Simulation summary

CsCuThSe3 (Cmcm) by r2SCAN+rVV10 → mean atomic volume 30.1 Å^3/atom
radium lanthanum americium oxide (Ra₂LaAmO₆) (I4/m) by r2SCAN → mean atomic volume 17.9 Å^3/atom
promethium ytterbium sulfide (PmYbS₃) (Cmcm) by r2SCAN → mean atomic volume 23.1 Å^3/atom
intermetallic Ca₂Ag₂Zn₃ (C2/m) by r2SCAN → mean atomic volume 20.6 Å^3/atom
intermetallic MoIrPt₂ (Pmm2) by r2SCAN → mean atomic volume 15.0 Å^3/atom
yttrium copper indium telluride (Y₂CuInTe₄) (Cmcm) by r2SCAN+rVV10 → mean atomic volume 30.1 Å^3/atom
cesium lead chloride (Cs₃Pb₄Cl₁₂) (Im-3) by r2SCAN+rVV10 → mean atomic volume 35.8 Å^3/atom
Ba₆As₂NBr₃ (C2/m) by r2SCAN+rVV10 → mean atomic volume 35.0 Å^3/atom
Rh2CuBi (Fm-3m) by r2SCAN → mean atomic volume 15.7 Å^3/atom
intermetallic Mg₂Ga (Cmcm) by r2SCAN → mean atomic volume 19.7 Å^3/atom; vs measured: Mg2Ga (P-62c): volume = 20.15 Å³/atom (diffraction)
AgTe₂Se₄ (P-1) by r2SCAN+rVV10 → mean atomic volume 26.8 Å^3/atom
C9H11NO3S (P21/m) by r2SCAN+rVV10 → mean atomic volume 9.8 Å^3/atom
intermetallic Pd₃AgAu₄ (I4/mmm) by r2SCAN → mean atomic volume 16.4 Å^3/atom
intermetallic TaMn₂Pt₃ (P4/mmm) by r2SCAN → mean atomic volume 15.2 Å^3/atom
rubidium lithium plutonium chloride (RbLiPuCl₆) (P-31c) by r2SCAN+U → mean atomic volume 32.0 Å^3/atom
Li₂CdP₄O₁₂ (Pnma) by r2SCAN → mean atomic volume 12.0 Å^3/atom; vs measured: volume = 11.89 Å³/atom (diffraction)
Y3Mg3AuAl2 (P-62m) by r2SCAN → mean atomic volume 23.3 Å^3/atom
Ce₄SbTe₃ (I4/mmm) by r2SCAN+rVV10 → mean atomic volume 33.1 Å^3/atom
C10H12ClNO3 (P21) by r2SCAN+rVV10 → mean atomic volume 9.1 Å^3/atom
potassium barium bismuth oxide (KBa₃BiO₆) (R-3c) by r2SCAN → mean atomic volume 18.1 Å^3/atom
Mg3In5 (Cm) by r2SCAN → mean atomic volume 24.3 Å^3/atom
bismuth manganese chromium oxide (BiMnCrO₆) (P4₂nm) by r2SCAN+U → mean atomic volume 10.9 Å^3/atom
hafnium vanadium carbide (Hf₂V₂C₃) (C2/m) by r2SCAN → mean atomic volume 12.1 Å^3/atom
sodium gadolinium palladium fluoride (NaGdPd₂F₈) (I422) by r2SCAN → mean atomic volume 13.5 Å^3/atom